Computed values

| Formula | Symmetry | Case | Method | Result | expt. |
|---|---|---|---|---|---|
| In2AlAs3 | P3m1 | - | SevenNet-l3i5+D3(BJ) (machine-learned potential) | stiffness matrix element C44 20.15 GPa; Poisson's ratio from the Hill-averaged bulk and shear moduli 0.324; Vickers hardness HV from an empirical formula 3.586 GPa; longitudinal wave velocity of the polycrystalline aggregate 4.267 km/s; speed of sound (shear waves, polycrystal) 2.179 km/s; Debye temperature from elastic constants 243.4 K | - |
| Cs-Sr compound Cs3Sr | Pm-3m | - | LDA | stiffness matrix element C44 3.57 GPa; Poisson's ratio from the Hill-averaged bulk and shear moduli 0.285 | - |
| Hf2NbC2N | P3m1 | - | PET-MAD-S 1.6 (machine-learned potential) | stiffness matrix element C44 179.2 GPa; Poisson's ratio from the Hill-averaged bulk and shear moduli 0.228; longitudinal wave velocity of the polycrystalline aggregate 6.301 km/s; speed of sound (shear waves, polycrystal) 3.742 km/s; Debye temperature from elastic constants 541.0 K | - |
| Ni-Ag compound NiAg | R-3m | - | MACE-MPA-0 (machine-learned potential) | stiffness matrix element C44 41.13 GPa; Poisson's ratio from the Hill-averaged bulk and shear moduli 0.326; longitudinal wave velocity of the polycrystalline aggregate 4.433 km/s; speed of sound (shear waves, polycrystal) 2.254 km/s; Debye temperature from elastic constants 308.2 K | - |
| Pd-Al compound PdAl | Pm-3m | on the lattice of PdIn | PBE | stiffness matrix element C44 20.86 GPa; Poisson's ratio from the Hill-averaged bulk and shear moduli 0.304; longitudinal wave velocity of the polycrystalline aggregate 3.158 km/s; speed of sound (shear waves, polycrystal) 1.675 km/s; Debye temperature from elastic constants 211.8 K | - |
| LiAsSe2 | R-3m | - | PET-OMat-S (machine-learned potential) | stiffness matrix element C44 22.17 GPa; Poisson's ratio from the Hill-averaged bulk and shear moduli 0.239; longitudinal wave velocity of the polycrystalline aggregate 4.080 km/s; speed of sound (shear waves, polycrystal) 2.389 km/s; Debye temperature from elastic constants 286.6 K | - |
| strontium iron lead oxide (SrFe2PbO6) | P4/mmm | - | PET-OMat-S (machine-learned potential) | stiffness matrix element C44 87.06 GPa; Poisson's ratio from the Hill-averaged bulk and shear moduli 0.250; longitudinal wave velocity of the polycrystalline aggregate 5.760 km/s; speed of sound (shear waves, polycrystal) 3.324 km/s; Debye temperature from elastic constants 479.6 K | - |
| Na6GeTe | P-6m2 | - | PET-OMat-S (machine-learned potential) | stiffness matrix element C44 5.93 GPa | - |
| Ti-Fe-Pd-Ni compound TiFePd3Ni3 | P-4m2 | - | SevenNet-l3i5 (machine-learned potential) | stiffness matrix element C44 77.13 GPa; Poisson's ratio from the Hill-averaged bulk and shear moduli 0.349; longitudinal wave velocity of the polycrystalline aggregate 5.268 km/s; speed of sound (shear waves, polycrystal) 2.536 km/s; Debye temperature from elastic constants 358.8 K | - |
| GeSi9 | R3m | - | MACE-MPA-0 (machine-learned potential) | stiffness matrix element C44 41.84 GPa; Poisson's ratio from the Hill-averaged bulk and shear moduli 0.261; Vickers hardness HV from an empirical formula 7.241 GPa; longitudinal wave velocity of the polycrystalline aggregate 7.537 km/s; speed of sound (shear waves, polycrystal) 4.285 km/s; Debye temperature from elastic constants 516.6 K | - |
| ZrSSe | P3m1 | - | PET-OMAD-S+D3(BJ) (machine-learned potential) | stiffness matrix element C44 21.77 GPa | - |
| scandium yttrium aluminum oxide (ScYAl2O6) | P-3m1 | - | MACE-MPA-0+D3(BJ) (machine-learned potential) | stiffness matrix element C44 140.4 GPa; Poisson's ratio from the Hill-averaged bulk and shear moduli 0.290; longitudinal wave velocity of the polycrystalline aggregate 8.396 km/s; speed of sound (shear waves, polycrystal) 4.564 km/s; Debye temperature from elastic constants 679.7 K | - |
| hafnium molybdenum silicide (HfMoSi) | P3m1 | - | PET-OMAD-S (machine-learned potential) | stiffness matrix element C44 69.09 GPa; Poisson's ratio from the Hill-averaged bulk and shear moduli 0.380; longitudinal wave velocity of the polycrystalline aggregate 4.533 km/s; speed of sound (shear waves, polycrystal) 1.992 km/s; Debye temperature from elastic constants 258.5 K | - |
| LaY2N3 | P-3m1 | - | MACE-MPA-0 (machine-learned potential) | stiffness matrix element C44 88.76 GPa; Poisson's ratio from the Hill-averaged bulk and shear moduli 0.230; longitudinal wave velocity of the polycrystalline aggregate 6.553 km/s; speed of sound (shear waves, polycrystal) 3.881 km/s; Debye temperature from elastic constants 507.6 K | - |
| Ta3Nb3C2S4 | P-3m1 | - | MACE-MPA-0 (machine-learned potential) | stiffness matrix element C44 16.84 GPa; Poisson's ratio from the Hill-averaged bulk and shear moduli 0.387; longitudinal wave velocity of the polycrystalline aggregate 4.984 km/s; speed of sound (shear waves, polycrystal) 2.137 km/s; Debye temperature from elastic constants 294.7 K | - |
| Rh | - | - | SCAN | stiffness matrix element C44 183.8 GPa; Drude ħω_p (rms average over x, y and z) 10.43 eV; ρ0λ averaged over transport directions 3.251 10⁻¹⁶ Ω m²; Poisson's ratio from the Hill-averaged bulk and shear moduli 0.251; longitudinal wave velocity of the polycrystalline aggregate 6.286 km/s; speed of sound (shear waves, polycrystal) 3.623 km/s | C44 = 184 GPa (fcc, 300 K), plasma energy = 4.16 eV (from infrared Drude fit, optical), Poisson's ratio = 0.26 (polycrystal, 295 K), longitudinal speed of sound = 6190 m/s (fcc, 293 K), transverse speed of sound = 3.64 km/s; Rh (Fm-3m): product of resistivity and mean free path = 4.5 10⁻¹⁶ Ω m² (film, by Fuchs' model, Fuchs-Sondheimer fit of resistivity against thickness) |
| NaCl-type ScBi | - | - | revTPSS | stiffness matrix element C44 20.23 GPa | - |
| zirconium titanium molybdenum nitride (ZrTi2MoN4) | R3m | - | PET-MAD-S 1.6 (machine-learned potential) | stiffness matrix element C44 178.8 GPa; Poisson's ratio from the Hill-averaged bulk and shear moduli 0.293; longitudinal wave velocity of the polycrystalline aggregate 7.666 km/s; speed of sound (shear waves, polycrystal) 4.148 km/s; Debye temperature from elastic constants 633.9 K | - |
| Ag-Cu-Al compound Ag3Cu3Al2 | R-3m | - | MACE-MPA-0 (machine-learned potential) | stiffness matrix element C44 21.34 GPa | - |
| Co-Ni-Al compound CoNiAl2 | P3m1 | - | MACE-MPA-0 (machine-learned potential) | stiffness matrix element C44 55.98 GPa | - |
| Sn2Ge3Si3 | P3m1 | - | GFN1-xTB (tight binding) | stiffness matrix element C44 17.63 GPa; Poisson's ratio from the Hill-averaged bulk and shear moduli 0.375; Vickers hardness HV from an empirical formula 2.701 GPa; longitudinal wave velocity of the polycrystalline aggregate 4.478 km/s; speed of sound (shear waves, polycrystal) 2.003 km/s; Debye temperature from elastic constants 229.7 K | - |
| Sn2C5Si | P3m1 | - | PET-MAD-S 1.6 (machine-learned potential) | stiffness matrix element C44 38.41 GPa; Poisson's ratio from the Hill-averaged bulk and shear moduli 0.427 | - |
| Co2PtNi | R3m | - | MACE-MPA-0 (machine-learned potential) | stiffness matrix element C44 84.56 GPa; Poisson's ratio from the Hill-averaged bulk and shear moduli 0.297; longitudinal wave velocity of the polycrystalline aggregate 5.249 km/s; speed of sound (shear waves, polycrystal) 2.818 km/s; Debye temperature from elastic constants 403.4 K | - |
| W | - | - | LDA | stiffness matrix element C44 151.8 GPa | C44 = 152.7 GPa (single crystal, 293 K, ultrasonic) |